DFT results

MgGa$_2$S$_3$Se (#1), lattice fixed to that of CdGa$_2$S$_3$Se; r2SCAN; mean distance to the nearest neighbour 2.335 Å; mean distance from the Mg site to its 4 nearest neighbours 2.509 Å
lead metaantimonate (#12); MACE-MPA-0 (machine-learned potential); volume 16 Å³ per atom; vs lab value: PbSb2O6 (P-31m): volume = 14.49 Å³/atom (diffraction)
ordered CoGa$_{0.5}$Al$_{0.5}$ (#123); PBEsol (remark: without LO-TO splitting); highest zone-center phonon 369 cm⁻¹
V$_7$W (#139); PET-OMat-S (machine-learned potential); bulk modulus 179 GPa
Sn2Cu (C2/c); r2SCAN; mean distance from the Sn site to its 12 nearest neighbours 3.304 Å
anhydrous copper nitroprusside (FeCuC$_5$N$_6$O), -2.4% isotropic strain within the (001) plane; PBEsol+U+SOC; magnetic moment 0.1 μB per atom
La2Fe2Al2C (C2/m), +0.8% biaxial strain in the (001) plane; HSE06; lowest optical phonon at the zone centre (negative if imaginary) 107.4 cm⁻¹
CaC2-type barium peroxide; HSE06@PBE; computed band gap 3.9 eV
SrMgZn$_2$F$_8$ (#65), +1.6% isotropic strain within the (001) plane; GLLB-SC; computed smallest direct gap 8.861 eV
Ba$_2$IrCu (#160); r2SCAN; computed band gap 0.0 eV
La2Ba2S3OCl2 (Pm); B3LYP; computed band gap 3.6 eV
BaLaCa$_2$Pt (#123); PET-OMat-S (machine-learned potential); volume 39 Å³ per atom
InAl$_7$N$_5$AsP$_2$ (#6), +2% axial strain in the [010] direction; HSE06; computed smallest direct gap 0.646 eV
LiYPdGe (#216); SevenNet-0 (machine-learned potential); lowest optical phonon at the zone centre (negative if imaginary) 111.7 cm⁻¹
MgTaN2 (I41/amd); r2SCAN; lowest optical phonon at the zone centre (negative if imaginary) 117.4 cm⁻¹
titanium orthosilicate (#65); mBJ; computed smallest direct gap 2.162 eV